{"formula": "InAl2P2Sb", "sg": "Cm", "case": "+1.2% uniaxial strain along [100]", "xc": "DFT (r2SCAN)", "maximum distance from Sb to its first-shell neighbors [Å]": 2.820, "average Poisson strain [%]": -0.256}
{"formula": "SbTe2", "sg": "C2/m", "xc": "DFT (r2SCAN)", "heat of formation [eV atom⁻¹]": -0.06}
{"formula": "In2S3 (indium(III) sulfide)", "sg": "Pbcn", "xc": "DFT (PBEsol)", "computed lowest direct band-gap energy E_dir [eV]": 0.512, "lab value": "In2S3 (β, tetragonal, spinel type, I41/amd): smallest direct gap = 2.03 eV"}
{"formula": "Si3GeO8", "sg": "R-3", "xc": "DFT (PBEsol)", "remark": "without LO-TO splitting", "highest-frequency Γ mode without LO–TO splitting [cm-1]": 809}
{"formula": "RbKO2", "sg": "C2/c", "case": "under uniaxial strain of +2.25% in the [001] direction", "xc": "DFT (LDA)", "volume per atom [A^3/atom]": 19.1}
{"formula": "RbScGeBr2Cl4", "sg": "C2", "xc": "PET-OMat-S (machine-learned potential)", "heat of formation [eV atom⁻¹]": -1.76}
{"formula": "ZnAlNO", "sg": "Pmc21", "xc": "DFT (r2SCAN)", "unit cell dimension a [Å]": 3.146, "b-axis lattice constant [Å]": 5.519, "c-axis lattice parameter [Å]": 5.089, "density ρ [g/cc]": 4.599, "mean nearest-neighbour (NN) spacing [Å]": 1.864}
{"formula": "MgHfPtZn", "sg": "F-43m", "case": "at p = 15 GPa", "xc": "SevenNet-l3i5 (machine-learned potential)", "remark": "without LO-TO splitting", "highest-frequency Γ mode without LO–TO splitting [cm-1]": 326}
{"formula": "SrCd2F6", "sg": "P-31m", "xc": "GLLB-SC", "remark": "doubtful", "harmonic average of the effective mass of holes over crystal directions [m_0]": 4.869}
{"formula": "CGe6Si", "sg": "P3m1", "xc": "DFT (r2SCAN)", "N(E) within ~0.2 eV of EF [states/eV per atom]": 0.074}
{"formula": "CH4 (methane)", "sg": "I-43m", "xc": "DFT (LDA)", "volume per atom [A^3/atom]": 7.7}
{"formula": "Rb2Sc2F4BrCl3", "sg": "I4mm", "xc": "PET-MAD-S 1.6 (machine-learned potential)", "incompressibility [GPa]": 43}
{"formula": "KPtO6I", "sg": "P312", "xc": "DFT (r2SCAN)", "volume per atom [A^3/atom]": 15.6}
{"formula": "Li2Ga", "sg": "Cmcm", "xc": "DFT (LDA)", "remark": "without LO-TO splitting", "highest-frequency Γ mode without LO–TO splitting [cm-1]": 448}
{"formula": "FeRuGa6", "sg": "Pmn21", "xc": "DFT (r2SCAN)", "heat of formation [eV atom⁻¹]": -0.25}
{"formula": "In2Ga5As6Sb", "sg": "R3m", "xc": "DFT (r2SCAN)", "volume per atom [A^3/atom]": 25.2}
{"formula": "full-Heusler Co2FeAl", "case": "under uniaxial strain of +0.75% in the [111] direction", "xc": "SevenNet-0 (machine-learned potential)", "lowest ω_opt(Γ) (< 0 if imaginary) [cm-1]": 178.0}
{"formula": "LuCoZn", "sg": "Imma", "case": "cell parameters taken from ScCoZn", "xc": "DFT (r2SCAN)", "lowest ω_opt(Γ) (< 0 if imaginary) [cm-1]": 85.94}
{"formula": "AlBN2", "sg": "Pmc21", "xc": "DFT (r2SCAN)", "polycrystalline shear modulus in the Voigt-Reuss-Hill approximation [GPa]": 180.9, "Hill-averaged Young's modulus [GPa]": 445.1, "Poisson's ratio νH in the Hill approximation": 0.230, "theoretical Vickers hardness (Hv, empirical model) [GPa]": 27.32, "isotropic aggregate VP [km s⁻¹]": 12.33}
{"formula": "ScTaAu8", "sg": "P4/m", "xc": "SG4", "volume per atom [A^3/atom]": 17.0}
{"formula": "Sn7Ge", "sg": "Cm", "case": "at p = 6 GPa", "xc": "DFT (PBEsol)", "volume per atom [A^3/atom]": 29.9}
{"formula": "Tl2HfBr6", "sg": "C2/m", "xc": "MVS", "computed energy band gap [eV]": 3.59}
{"formula": "CsCl-type LiPd", "case": "(111) in-plane biaxial strain of +1%", "xc": "DFT (PBEsol)", "volume per atom [A^3/atom]": 12.9, "lab value": "unstrained LiPd (Pm-3m): volume = 13.31 Å³/atom (diffraction)"}
{"formula": "Ag2CdGeS4", "sg": "I-42m", "case": "under uniaxial strain of +2% in the [100] direction", "xc": "DFT (r2SCAN)", "strain energy Es [meV per atom]": 0.827, "uniaxial tensile stress (negative in compression) [GPa]": 0.590}
{"formula": "L12 Au3Ni", "xc": "SOGGA", "remark": "doubtful", "N(E) within ~0.2 eV of EF [states/eV per atom]": 0.674, "mean Fermi velocity ⟨vF⟩ [10⁵ m/s]": 4.861}
{"formula": "K4InI3Br2", "sg": "C2/m", "case": "under uniaxial strain of +3% in the [010] direction, other dimensions fixed", "xc": "DFT (PBEsol)", "strain energy Es [meV per atom]": 3.328, "uniaxial tensile stress (negative in compression) [GPa]": 0.838}
{"formula": "Cs3HF2", "sg": "P-3m1", "xc": "hybrid DFT (HSE06)", "remark": "doubtful: it includes the strain energy of another functional's geometry", "heat of formation [eV atom⁻¹]": -1.86}
{"formula": "SeS3", "sg": "P1", "xc": "HSE06+D3", "density ρ [g/cc]": 2.478, "mean nearest-neighbour (NN) spacing [Å]": 2.055, "average nearest-neighbor distance for sulfur atoms [Å]": 2.021, "average nearest-neighbor distance for selenium atoms [Å]": 2.158, "lab value": "SeS3 (phase not stated): density = 2.44 g/cm³"}
{"formula": "Ge3TeSe8", "sg": "R-3m", "case": "cell parameters taken from Sn3TeSe8", "xc": "r2SCAN+rVV10", "mean nearest-neighbour (NN) spacing [Å]": 2.648, "Ge-site bond length averaged over the 6 nearest neighbours [Å]": 2.638}
{"formula": "In2GaP2As", "sg": "C2", "xc": "PBEsol+D3", "remark": "doubtful: it includes the strain energy of another functional's geometry", "mixing energy relative to Ga3P2As and In3P2As in the C222 structure [meV per atom]": 7.398}
{"formula": "HgZn3SeTeS2", "sg": "Pmm2", "xc": "hybrid DFT (HSE06)", "computed energy band gap [eV]": 0.94}
{"formula": "GaSb3Se3Te3", "sg": "Pm", "xc": "r2SCAN+rVV10", "lowest ω_opt(Γ) (< 0 if imaginary) [cm-1]": -49.34}